Calculated properties

At the LDA+U level, an isolated sheet of cobalt dioxide (bilayer, 180° twist, O on top of O) shows a largest single-site spin moment (m_max) of 1.074 μ_B and an interlayer binding energy of the bilayer of 0.077 J/m2.
At the PBE level, tetragonal Fe₂TmSi₂ (space group I4/mmm) shows a largest single-site spin moment (m_max) of 1.451 μ_B.
According to PBE, orthorhombic CrTaP₂ (space group Imm2) (remark: doubtful) has a largest single-site spin moment (m_max) of 0.216 μ_B.
At the HSEsol level, cubic WMnSr₂O₆ (space group Fm-3m) shows a largest single-site spin moment (m_max) of 4.401 μ_B. Experimentally, WMnSr2O6 (P21/c) has an ordered moment of 4.54 μB (for Mn, 2.4 K, neutron powder diffraction).
At the RPBE level, GdYO3 (space group P3m1) shows a largest single-site spin moment (m_max) of 6.947 μ_B.
According to MS2, tetragonal Ru₂LaKO₆ (space group P4/mmm) (remark: doubtful) has a largest single-site spin moment (m_max) of 0.934 μ_B.
At the LDA (VWN) level, an isolated sheet of cobalt bromide (bilayer, parallel stacking, Br over Co) shows a largest single-site spin moment (m_max) of 2.405 μ_B.
According to MS2, an isolated sheet of NiClBr has a largest single-site spin moment (m_max) of 1.589 μ_B.
At the r2SCAN level, tetragonal Bi₂Pt₂GdLa (space group P-4m2) ((1+1) SL) shows a largest single-site spin moment (m_max) of 6.826 μ_B.
According to rev-vdW-DF2, an isolated sheet of cobalt(II) chloride has a largest single-site spin moment (m_max) of 2.483 μ_B.
According to LDA, CrS2 (space group I-42d) has a largest single-site spin moment (m_max) of 1.797 μ_B.
According to PBEsol, orthorhombic CoMnLa₂SiGe (space group Pmm2) ((1+1) SL) has a largest single-site spin moment (m_max) of 0.607 μ_B.
At the PBEsol level, rhombohedral RuAlBi₂O₆ (space group R3) ((2+2) SL) shows a largest single-site spin moment (m_max) of 0.705 μ_B.
According to PBE+rVV10L+U, an isolated sheet of Bi₂MnTe₄ (bilayer, parallel stacking, Te above subsurface Te) has a largest single-site spin moment (m_max) of 4.494 μ_B.
According to HSE06, orthorhombic PtMnTe₂ (space group Pmma) has a largest single-site spin moment (m_max) of 4.027 μ_B.
At the PW91 level, orthorhombic PtNiCo₂Ge₂Si₂ (space group Pmm2) ((1+1) SL) shows a largest single-site spin moment (m_max) of 0.477 μ_B.